When OsFeNi<sub>6</sub> [C2/m, No. 12] (+3% biaxial strain in the (001) plane, other dimensions held) is calculated with DFT (PBE), the mean distance to the nearest neighbour is 2.539 Å, the shortest distance from Os to its first shell of neighbours is 2.542 Å and the longest distance from Os to its first shell of neighbours is 2.605 Å.
We ran LAK on In<sub>2</sub>NAs [R3m, No. 160] and found that its density of states within about 0.2 eV of the Fermi level is 0.154 states/eV per atom and its mean Fermi velocity is 3.597 10⁵ m/s.
We ran DFT (PBEsol) on Fe2CoAu [P4/mmm] (-1.5% biaxial strain in the (110) plane) and found that its magnetic moment is 1.81 μB per atom.
We ran r2SCAN meta-GGA on HfNbN<sub>2</sub> [P4/mmm, No. 123] and found that its density of states within about 0.2 eV of the Fermi level is 0.433 states/eV per atom and its mean Fermi velocity is 8.439 10⁵ m/s.
When Cd<sub>3</sub>MgTe<sub>2</sub>Se<sub>2</sub> [Pm, No. 6] is calculated with r2SCAN meta-GGA, the hole mass (harmonic mean over directions) is 0.341 m_e.
When Sr<sub>2</sub>ZrSnO<sub>6</sub> [P4/mmm, No. 123] (at 9 GPa) is calculated with rigid-ion Morse (force field), the volume is 13.3 Å³ per atom.
We ran DFT (PBEsol) on TiPdSi<sub>2</sub> [Pmc2<sub>1</sub>, No. 26] and found that its longest distance from Si to its first shell of neighbours is 2.840 Å.
We ran PBE+D3 on Ga<sub>2</sub>Al<sub>2</sub>PSb<sub>3</sub> [Pm, No. 6] (+1.5% biaxial strain in the (001) plane) and found that its energy relative to the unstrained cell is 4.249 meV/atom and its mean in-plane stress, positive in tension is 1.673 GPa.
When HfVO<sub>4</sub> [Cmmm, No. 65] (-3% biaxial strain in the (001) plane) is calculated with DFT (PBEsol), the magnetic moment is 0.17 μB per atom.
We ran SevenNet-l3i5 (machine-learned potential) on Mg<sub>2</sub>CdZnO<sub>4</sub> [P4/mmm, No. 123] and found that its elastic constant C44 is 73.09 GPa, its Poisson's ratio (Hill average) is 0.312, its longitudinal speed of sound in a polycrystal is 6.754 km/s, its transverse speed of sound in a polycrystal is 3.533 km/s and its elastic Debye temperature is 528.3 K.
When InAlO3 [R3] (-1% biaxial strain in the (0001) plane) is calculated with DFT (PBEsol), the volume is 11.1 Å³ per atom.
We ran SCAN on Y<sub>2</sub>Sc<sub>2</sub>AlN<sub>5</sub> [C2/m, No. 12] and found that its hole mass (harmonic mean over directions) is 0.424 m_e.
When a freestanding sheet of HfZrSe<sub>4</sub> is calculated with DFT (PBE), the ionization energy is 5.46 eV.
When CaSrZrSnO6 [F-43m] is calculated with SevenNet-0 (machine-learned potential), the volume is 14.1 Å³ per atom.
We ran DFT (PBEsol) on Ru<sub>2</sub>RhCo [Pmm2, No. 25] and found that its density of states within about 0.4 eV of the Fermi level is 1.190 states/eV per atom and its largest spin moment on one atom is 1.124 μB.
When WRuSi [F-43m, No. 216] is calculated with MACE-MPA-0 (machine-learned potential), the longitudinal speed of sound in a polycrystal is 6.003 km/s, the transverse speed of sound in a polycrystal is 2.757 km/s and the elastic Debye temperature is 361.8 K.
When InGa<sub>2</sub>P<sub>3</sub> [P3m1, No. 156] (+1% biaxial strain in the (0001) plane) is calculated with DFT (PBEsol) (remark: doubtful), the static dielectric constant is 13.9.
We ran DFT (PBEsol) on ZrGeO4 [I41/a] (+1.5% uniaxial strain along [001]) and found that its electron effective mass is 0.86 electron masses.
When Pd<sub>3</sub>Fe [Fm-3m, No. 225] is calculated with MEAM (force field), the volume is 13.6 Å³ per atom.
When CoPd3Ge2Si2 [Pm] is calculated with DFT (PBE), the density of states within about 0.2 eV of the Fermi level is 0.299 states/eV per atom.
We ran DFT (PBE) on MnFe<sub>2</sub>CoB<sub>2</sub> [Cm, No. 8] and found that its density of states within about 0.2 eV of the Fermi level is 0.736 states/eV per atom, its spin polarisation near the Fermi level is -11.69 % and its largest spin moment on one atom is 1.908 μB.
We ran PBE+D3(BJ) on CdCl2 [R-3m] (+1% biaxial strain in the (0001) plane) (remark: doubtful) and found that its hole mass (harmonic mean over directions) is 1.370 m_e.
We ran EAM (force field) on CoPt<sub>3</sub>Ni<sub>2</sub> [P2/m, No. 10] and found that its shear modulus (Hill average) is 59.50 GPa, its Young's modulus (Hill average) is 163.8 GPa, its Poisson's ratio (Hill average) is 0.376, its longitudinal speed of sound in a polycrystal is 4.249 km/s, its transverse speed of sound in a polycrystal is 1.893 km/s and its elastic Debye temperature is 272.6 K.
When SnSi<sub>2</sub>Ge<sub>3</sub> [Imm2, No. 44] (-3% uniaxial strain along [010], other dimensions held) is calculated with GLLB-SC, the calculated band gap is 0.44 eV.
We ran DFT-LDA on In<sub>4</sub>Ga<sub>2</sub>P<sub>3</sub>As<sub>3</sub> [Cm, No. 8] (-1.5% biaxial strain in the (001) plane) and found that its longest distance from As to its first shell of neighbours is 2.596 Å and its strain normal to the (001) plane is 1.045 %.
We ran DFT (PBEsol) on ThFe<sub>4</sub>Al<sub>8</sub> [I4/mmm, No. 139] and found that its elastic constant C13 is 56.81 GPa, its elastic constant C33 is 304.0 GPa, its elastic constant C44 is 76.61 GPa, its largest spin moment on one atom is 1.382 μB, its Poisson's ratio (Hill average) is 0.221 and its longitudinal speed of sound in a polycrystal is 6.667 km/s. In the lab, it shows an ordered moment of 1 μB (powder, for Fe, 1.5 K, neutron diffraction).
We ran DFT (PBEsol) on yttrium oxytungstate [Aea2, No. 41] (on the lattice of Bi2WO6) (remark: doubtful) and found that its electron effective mass is 3.20 electron masses.
We ran DFT (PBE) on InGa<sub>3</sub>P<sub>3</sub>As [P3m1, No. 156] and found that its volume is 22.9 Å³ per atom.
We ran DFT (PBE) on HgCd [R-3m, No. 166] and found that its density is 10.50 g/cm³, its mean distance to the nearest neighbour is 3.058 Å, its lattice constant a is 3.547 Å, its lattice constant c is 13.62 Å and its mean distance from the Cd site to its 12 nearest neighbours is 3.303 Å.
We ran GFN1-xTB (tight binding) on Si<sub>2</sub>CGe [I-42d, No. 122] (-1.5% biaxial strain in the (100) plane) and found that its volume is 15.9 Å³ per atom.
We ran DFT-LDA on a sheet of ScGeBiS4 and found that its electron effective mass is 0.34 electron masses.
When Ca<sub>2</sub>TiMnO<sub>6</sub> [Fm-3m, No. 225] is calculated with SevenNet-l3i5 (machine-learned potential) (remark: not the ground state; without LO-TO splitting), the highest zone-center phonon is 802 cm⁻¹.